Computed values

When Cr₂Mn₃Al (P4/mmm) (at 10 GPa) is calculated with r2SCAN, the a is 2.776 Å, the c-axis length is 8.416 Å, the density is 7.571 g cm⁻³, the average distance from each atom to its closest neighbor is 2.370 Å, the shortest Al nearest-neighbour distance is 2.494 Å and the longest Al bond length in the first coordination shell is 2.785 Å.

When ZnWO₄ (zinc tungsten oxide) (P2/c) is calculated with r2SCAN, the a is 4.674 Å, the b is 5.725 Å, the c-axis length is 4.913 Å, the density is 7.913 g cm⁻³, the average distance from each atom to its closest neighbor is 1.868 Å and the cell angle beta (conventional cell) is 90.58 degrees. Measurements on ZnWO4 (P2/c) find a = 4.693, b = 5.721, c = 4.928 Å (diffraction, on the paper's own axes) and a density of 7.8 g/cm³ (experimental density).

When chalcopyrite silver aluminum diselenide is calculated with r2SCAN, the a is 6.003 Å, the c-axis length is 10.93 Å, the density is 4.938 g cm⁻³, the average distance from each atom to its closest neighbor is 2.464 Å and the minimum pair distance r_min around Ag sites is 2.664 Å. In experiments on it, a = 5.95, c = 10.75 Å (chalcopyrite) and the density is 5.07 g/cm³ (chalcopyrite, X-ray).

When Ir₃Si₂ (C2/m) is calculated with r2SCAN, the a is 6.889 Å, the b is 3.982 Å, the c-axis length is 5.142 Å, the density is 14.90 g cm⁻³, the average distance from each atom to its closest neighbor is 2.411 Å and the average distance from Ir to its 11 nearest neighbors is 2.682 Å. In experiments on Ir3Si2 (hexagonal, P63/mmc), the density is 15.22 g/cm³.

When Rh2O3(II)-type gallia is calculated with HSE06, the a is 7.349 Å, the b is 4.991 Å, the c-axis length is 5.105 Å, the density is 6.649 g cm⁻³, the average distance from each atom to its closest neighbor is 1.934 Å and the shortest Ga nearest-neighbour distance is 1.929 Å. Experimentally, Ga2O3 (α (corundum type), R-3c) has a density of 6.4762 g/cm³ (297 K, X-ray density).

We ran PBEsol on BaPdSi₂Ge (Fmm2) and found that its a is 6.245 Å, its b is 6.254 Å, its c-axis length is 10.22 Å, its density is 6.199 g cm⁻³, its average distance from each atom to its closest neighbor is 2.652 Å and its average distance from Si to its 4 nearest neighbors is 2.538 Å.

We ran r2SCAN on BaCa₂PSb (P4mm) and found that its a is 5.230 Å, its c-axis length is 7.008 Å, its density is 3.207 g cm⁻³, its average distance from each atom to its closest neighbor is 2.922 Å and its average distance from Sb to its 4 nearest neighbors is 3.252 Å.

We ran r2SCAN on ZrCoZn (Cmcm) (-0.8% axial strain in the [001] direction) and found that its a is 4.013 Å, its b is 8.962 Å, its c-axis length is 5.044 Å, its density is 7.892 g cm⁻³, its average distance from each atom to its closest neighbor is 2.571 Å and its shortest Zr nearest-neighbour distance is 2.670 Å.

We ran r2SCAN on Pt₂B (P6₃/mmc) and found that its a is 2.926 Å, its c-axis length is 10.35 Å, its density is 17.36 g cm⁻³, its average distance from each atom to its closest neighbor is 2.184 Å, its shortest B nearest-neighbour distance is 2.184 Å and its longest B bond length in the first coordination shell is 2.184 Å.

We ran r2SCAN on LiLa₂AuO₂Te₂ (P4̄m2) ((001) in-plane biaxial strain of +0.75%) and found that its a is 4.271 Å, its c-axis length is 9.606 Å, its density is 7.285 g cm⁻³, its average distance from each atom to its closest neighbor is 2.612 Å, its shortest Te nearest-neighbour distance is 2.803 Å and its longest Te bond length in the first coordination shell is 2.803 Å.

When HfZrZnGa (F222) is calculated with r2SCAN, the a is 6.055 Å, the b is 6.125 Å, the c-axis length is 7.826 Å, the density is 9.264 g cm⁻³, the average distance from each atom to its closest neighbor is 2.909 Å and the average distance from Zr to its 12 nearest neighbors is 2.955 Å.

When SnGeSi₆ (Cm) is calculated with r2SCAN, the a is 13.15 Å, the b is 3.962 Å, the c-axis length is 6.878 Å, the density is 3.385 g cm⁻³, the average distance from each atom to its closest neighbor is 2.388 Å and the cell angle beta (conventional cell) is 99.95 degrees.

We ran r2SCAN on CsCo₂P₂ (I4/mmm) (+1.6% axial strain in the [001] direction) and found that its a is 3.661 Å, its c-axis length is 14.83 Å, its density is 5.227 g cm⁻³, its average distance from each atom to its closest neighbor is 2.469 Å, its shortest P nearest-neighbour distance is 2.183 Å and its longest P bond length in the first coordination shell is 2.183 Å.

We ran HSE06+D3 on RuO4 (C2/c) (at 1.5 GPa) and found that its a is 9.103 Å, its b is 4.341 Å, its c-axis length is 8.329 Å, its density is 3.729 g cm⁻³, its average distance from each atom to its closest neighbor is 1.669 Å and its shortest O nearest-neighbour distance is 1.668 Å. As measured, RuO4 (monoclinic, C2/c) at ambient pressure has a density of 3.29 g/cm³ (298 K).

When Cs₂SeCl₄Br₂ (I4/mmm) ((001) in-plane biaxial strain of -3%) is calculated with r2SCAN, the a is 7.343 Å, the c-axis length is 10.60 Å, the density is 3.756 g cm⁻³, the average distance from each atom to its closest neighbor is 2.738 Å, the shortest Cl nearest-neighbour distance is 2.423 Å and the longest Cl bond length in the first coordination shell is 2.423 Å.

We ran r2SCAN+rVV10 on SnSe₂ (tin(IV) selenide) (R3̄m) and found that its a is 3.824 Å, its c-axis length is 19.02 Å, its density is 5.720 g cm⁻³, its average distance from each atom to its closest neighbor is 2.711 Å, its shortest Se nearest-neighbour distance is 2.711 Å and its longest Se bond length in the first coordination shell is 2.711 Å. In experiments on SnSe2 (trigonal, P-3m1), the density is 6.01 g/cm³.

When HfS (hafnium monosulfide) (P6₃/mmc) is calculated with r2SCAN, the a is 3.333 Å, the c-axis length is 7.050 Å, the density is 10.31 g cm⁻³, the average distance from each atom to its closest neighbor is 2.609 Å and the average distance from Hf to its 6 nearest neighbors is 2.609 Å.

We ran r2SCAN on TaW2Mo5 (I4/mmm) and found that its a is 4.481 Å, its c-axis length is 12.71 Å, its density is 13.38 g cm⁻³ and its average distance from each atom to its closest neighbor is 2.737 Å.

We ran r2SCAN on BaCaBeSb₂ (Cmc2₁) ((100) in-plane biaxial strain of -0.8%) and found that its a is 4.581 Å, its b is 17.84 Å, its c-axis length is 7.299 Å, its density is 4.788 g cm⁻³, its average distance from each atom to its closest neighbor is 2.908 Å and its shortest Sb nearest-neighbour distance is 2.672 Å.

We ran r2SCAN on Y₂SbSe (C2/m) and found that its a is 6.012 Å, its b is 6.000 Å, its c-axis length is 6.002 Å, its density is 5.808 g cm⁻³, its average distance from each atom to its closest neighbor is 3.000 Å and its average distance from Se to its 6 nearest neighbors is 3.002 Å.

When HfRhPtAl (I-4m2) is calculated with PBEsol, the a is 4.096 Å, the c-axis length is 7.404 Å, the density is 13.46 g cm⁻³ and the average distance from each atom to its closest neighbor is 2.761 Å.

When Mg2Cd4S3Se3 (P3m1) (at 4.5 GPa) is calculated with r2SCAN, the a is 4.108 Å, the c-axis length is 20.05 Å, the density is 4.711 g cm⁻³, the average distance from each atom to its closest neighbor is 2.485 Å, the shortest Mg nearest-neighbour distance is 2.397 Å and the longest Mg bond length in the first coordination shell is 2.516 Å.

We ran r2SCAN on YNiAuZn (R3m) ((0001) in-plane biaxial strain of +1.5%) and found that its a is 4.341 Å, its c-axis length is 13.61 Å, its density is 9.194 g cm⁻³, its average distance from each atom to its closest neighbor is 2.624 Å, its shortest Ni nearest-neighbour distance is 2.515 Å and its longest Ni bond length in the first coordination shell is 3.056 Å.

When KNaTeBr₆ (P312) is calculated with r2SCAN, the a is 7.363 Å, the c-axis length is 7.019 Å, the density is 3.372 g cm⁻³, the average distance from each atom to its closest neighbor is 2.816 Å, the shortest Br nearest-neighbour distance is 2.729 Å and the longest Br bond length in the first coordination shell is 3.307 Å.

When BeCu₂I₄ (I4̄2m) is calculated with r2SCAN, the a is 6.057 Å, the c-axis length is 11.33 Å, the density is 5.145 g cm⁻³ and the average distance from each atom to its closest neighbor is 2.482 Å.

We ran r2SCAN on MgZn₂SeTe₂ (P3m1) (+3.6% axial strain in the [0001] direction) and found that its a is 4.250 Å, its c-axis length is 10.95 Å, its density is 4.742 g cm⁻³, its average distance from each atom to its closest neighbor is 2.622 Å, its shortest Te nearest-neighbour distance is 2.641 Å and its longest Te bond length in the first coordination shell is 2.734 Å.

We ran HSE06 on WAlO₄ (C2/m) ((010) in-plane biaxial strain of +1%) and found that its a is 9.187 Å, its b is 5.675 Å, its c-axis length is 4.598 Å, its density is 7.621 g cm⁻³, its average distance from each atom to its closest neighbor is 1.912 Å and its shortest W nearest-neighbour distance is 1.913 Å. Experimentally, WAlO4 (C2/m) has a = 9.069, b = 5.705, c = 4.541 Å (X-ray diffraction, on the paper's own axes). Experimentally, unstrained WAlO4 (C2/m) has a density of 7.69 g/cm³ (single crystal).

We ran PBEsol on Cs₂AgTaSe₄ (Fddd) and found that its a is 6.034 Å, its b is 14.45 Å, its c-axis length is 25.06 Å, its density is 5.291 g cm⁻³, its average distance from each atom to its closest neighbor is 2.737 Å and its shortest Ag nearest-neighbour distance is 2.613 Å.

When YRhC₂ (Amm2) (+2% axial strain in the [010] direction) is calculated with r2SCAN, the a is 3.513 Å, the b is 4.759 Å, the c-axis length is 6.413 Å, the density is 6.686 g cm⁻³, the average distance from each atom to its closest neighbor is 1.876 Å and the shortest Rh nearest-neighbour distance is 2.076 Å.

When Zr₃S₂Se₄ (R3) (at 1 GPa) is calculated with r2SCAN+D3(BJ), the a is 6.457 Å, the c-axis length is 17.89 Å, the density is 5.042 g cm⁻³, the average distance from each atom to its closest neighbor is 2.610 Å, the shortest Zr nearest-neighbour distance is 2.554 Å and the longest Zr bond length in the first coordination shell is 2.689 Å.

We ran r2SCAN on ScAl₅N₆ (P4̄m2) and found that its a is 3.143 Å, its c-axis length is 13.41 Å, its density is 3.308 g cm⁻³ and its average distance from each atom to its closest neighbor is 1.916 Å.

We ran r2SCAN on rock-salt MgSe (Fm-3m) and found that its a is 5.472 Å, its density is 4.186 g cm⁻³, its average distance from each atom to its closest neighbor is 2.736 Å, its shortest Se nearest-neighbour distance is 2.736 Å and its longest Se bond length in the first coordination shell is 2.736 Å. In experiments on it, a = 5.46 Å (rock salt, 300 K, X-ray diffraction) and the density is 4.21 g/cm³ (rock salt).